DFT results

Compound	Space group	Case	Method	Result	measured
AgSc2AsSe2	I-4m2	+1% uniaxial strain along [100]	HSE06	atomic volume 28.0 Å³/atom	-
PtIn2	I4/mcm, #140	-	HSE06	atomic volume 20.5 Å³/atom	PtIn2 (Fm-3m): volume 21.48 Å³/atom (diffraction)
CuAsTe	Pnma, #62	-	BEEF-vdW	calculated band gap 0.00 eV	-
Rb2AuCuSe2	C2/m, #12	+2% axial strain along [100] at fixed cross-section	HSE06	calculated min. direct gap 2.377 eV	-